Calculated properties

AM05 predicts that the (110) facet of L10 PtFe (5.7-Å-thick slab) (remark: doubtful: it includes the strain energy of another functional's geometry) has a surface energy of 2.7 J/m².
r2SCAN+D3(BJ) predicts that an ultrathin sheet of 24H-cadmium(II) iodide (P3m1, no. 156) (2 layers thick) has an electron affinity of 3.8 eV.
GGA-PBEsol predicts that Cu5Zn2 (C2/m) has a density of states within about 0.2 eV of the Fermi level of 0.267 states/eV per atom.
In the lab, MgSiN2 (Pna21) shows a band gap of 5.6 eV (wurtzite-type superstructure, orthorhombic, powder, X-ray absorption and emission spectroscopy). HSE06@PBE predicts that orthorhombic MgSiN2 (Pna21) has a calculated widest gap near the Fermi level of 5.558 eV and a calculated gap between filled and empty levels of 5.558 eV.
GGA-PBE predicts that the (110) facet of ordered PbS0.8Te0.2 (C2/m, no. 12) (8.2-Å-thick slab) has an electron affinity of 3.5 eV.
GGA-PBEsol gives a neutral Al vacancy defect (next to 8 Al, 2 Nb and 2 Ta) in ordered Ta0.5Nb0.5Al3 (C2/m, no. 12) (24-atom supercell) a density of states within about 0.4 eV of the Fermi level of 0.357 states/eV per atom.
GGA-PBE predicts that Ca3GaAl2Sb (Imm2, no. 44) has a bulk modulus of 41 GPa.
PET-OMat-S (machine-learned potential) gives the (100) surface of MnP-type CrP (Pnma) (10.6 Å film) a surface energy of 2.5 J/m².
GGA-PBEsol predicts that Ta6CN2 (P312, no. 149) has a lattice constant a of 5.299 Å and a lattice constant c of 4.904 Å.
MACE-MPA-0 (machine-learned potential) predicts that HfWN2 (P-6, no. 174) has a formation energy of -0.8 eV per atom.
LDA gives a substitutional Pb impurity at the In site (next to 1 Ga and 3 S) in In2Ga2SSe3 (P3m1, no. 156) (25% Pb substitution) a calculated gap between filled and empty levels of 0.000 eV.
When BN (cubic, F-43m) is measured, the electron affinity is -0.3 eV. GGA-PBE predicts that the (10-10) facet of wurtzite boron nitride (8.8-Å-thick slab) has an electron affinity of 2.7 eV.
GGA-PBEsol gives rock-salt rubidium hydride (Fm-3m, no. 225) a static dielectric constant of 8.
GGA-PBE gives the (010) facet of TaWMo (Cmmm, no. 65) (6.8-Å-thick slab) a density of states within about 0.2 eV of the Fermi level of 1.097 states/eV per atom.
HSEsol predicts that BiSbS3 (C2/m) has a calculated smallest direct gap of 1.033 eV.
vdW-DF2 gives neutral antisite Te on the Sb sublattice in a sheet of BiSbTe3 (vs. pure elements, 20 atoms/cell) (remark: doubtful: it includes the strain energy of another functional's geometry) a formation energy of 1.0 eV.
rSCAN predicts that Ga2NAs (R3m, no. 160) has a density of states within about 0.4 eV of the Fermi level of 0.116 states/eV per atom.
HSE06+D3(BJ) gives the (0001) facet of ε-indium(III) sulfide (11.7-Å-thick slab) an ionization potential of 7.4 eV.
PBE+D3(BJ) predicts that a substitutional B impurity at the Ge site in BaHgGeSe4 (Ama2, no. 40) (substitution level 1/4) has a net spin moment of the cell of 1 μB and a largest spin moment on one atom of 0.387 μB.
rSCAN gives NaLiS3 (Cmc21, no. 36) (remark: doubtful: it includes the strain energy of another functional's geometry) an energy of mixing from Na2S3 and Li2S3 in the Cmc21 structure of -12.85 meV/atom.
MACE-MPA-0 (machine-learned potential) predicts that the (111) facet of cuprite copper(I) oxide (9.8-Å-thick slab) has a surface energy of 0.8 J/m².
AM05 gives a neutral Al vacancy defect in MoAlB MAB phase (Cmcm, no. 63) (30-atom supercell) a density of states within about 0.4 eV of the Fermi level of 0.247 states/eV per atom.
PET-OMAD-S+D3(BJ) (machine-learned potential) gives an ultrathin sheet of ordered GaTe0.25Se0.75 (P2/m, no. 10) (1L nanosheet) a cleavage energy of 0.5 J/m².
GGA-PBE predicts that the (110) surface of rock-salt ZrC (Fm-3m) (8.3 Å film) has a density of states within about 0.2 eV of the Fermi level of 0.456 states/eV per atom.